At the r²SCAN+rVV10 level, InSb2 in P6/mmm shows a cell volume per atom of 27.5 Å³ per atom.
At the SevenNet-0 (machine-learned potential) level, Hf3CoNi2Al3 intermetallic in P-62m shows a cell volume per atom of 15.6 Å³ per atom.
At the PET-OMat-S (machine-learned potential) level, CoNi2Ir intermetallic in P4/mmm shows a cell volume per atom of 11.9 Å³ per atom.
According to PBEsol, HfCo4As2 in P42/mnm has a cell volume per atom of 12.6 Å³ per atom.
At the HSE06 level, MgMnBi2S4Br2 in C2/m (remark: not the ground state) shows a cell volume per atom of 24.1 Å³ per atom.
At the revPBE0 level, SnGe2SiSe8 in P2 shows a cell volume per atom of 30.6 Å³ per atom.
At the HSE06 level, Rb2MgZnAu2Te4 in C222 shows a cell volume per atom of 34.7 Å³ per atom.
According to r2SCAN, bismuth oxide (Bi4O7) in P-1 has a cell volume per atom of 15.6 Å³ per atom. When it is measured, the volume is 15.47 Å³/atom (diffraction).
According to PET-OMat-S (machine-learned potential), Nb4NiPt3 intermetallic in Fmm2 has a cell volume per atom of 16.1 Å³ per atom.
At the PET-OMat-S (machine-learned potential) level, Zr6MnInBi intermetallic in P-6 shows a cell volume per atom of 22.1 Å³ per atom.
At the PET-OMAD-S (machine-learned potential) level, mercury selenide (HgSe) in Pmn2_1 shows a cell volume per atom of 26.4 Å³ per atom. When HgSe (F-43m) is measured, the volume is 28.15 Å³/atom (diffraction).
At the AM05 level, MgAsTe2Br in C2/m shows a cell volume per atom of 30.4 Å³ per atom.
At the PBEsol level, strontium nickel silicide (SrNi2Si) in Pmmn shows a cell volume per atom of 18.0 Å³ per atom.
At the MACE-MPA-0 (machine-learned potential) level, cesium rubidium rhodium oxide (Cs2Rb2RhO4) in Cm shows a cell volume per atom of 24.1 Å³ per atom.
At the PET-MAD-S 1.6 (machine-learned potential) level, ScAl2 intermetallic in P6_3/mmc shows a cell volume per atom of 17.8 Å³ per atom.
At the HSE06 level, yttrium telluride (Y2Te3) in Fddd shows a cell volume per atom of 35.2 Å³ per atom.